Sr2NiTeO6 (Immm), spins up-up-down; r²SCAN; calculated band gap E_g: 1.99 eV [experimental value: Sr2NiTeO6 (C2/m): band gap = 3.71 eV (powder, 298 K, diffuse reflectance)]
Bi2O2Te (I4/mmm), -0.5% uniaxial strain along [110]; MN12-SX; calculated band gap E_g: 0.56 eV
InAl5N6 (P3m1); LDA; calculated band gap E_g: 1.46 eV
GaAlTeSSe (Pc, #7); B1WC; calculated band gap E_g: 2.87 eV
CaGe4O9 (C2, #5), biaxial ε_∥ = +1%, (010) plane; HSE06; calculated band gap E_g: 5.04 eV
thionyl difluoride (SOF2) (P21/c, #14), under 1 GPa; HSE06+D3(BJ); calculated band gap E_g: 6.68 eV
TiP2O6F2 (P-3, #147), under 1.5 GPa; rSCAN; calculated band gap E_g: 3.16 eV
PtSSe (R-3m, #166), R-3m site ordering, fraction of unlike pairs = 25%; HSE06+D3(BJ); calculated band gap E_g: 0.68 eV
hanawaltite (Hg7O3Cl2); HSE06; calculated band gap E_g: 1.92 eV
C17H10N5O8Se4 (P-1), on the lattice of C17H10N5O8S4; HSE12s; calculated band gap E_g: 1.02 eV
ZrGdSb (I4/mmm, #139); r²SCAN; calculated band gap E_g: 0.00 eV
Ta2Se3 (P21/m, #11), biaxial ε_∥ = -0.75%, (100) plane; r2SCAN+SOC; calculated band gap E_g: 0.00 eV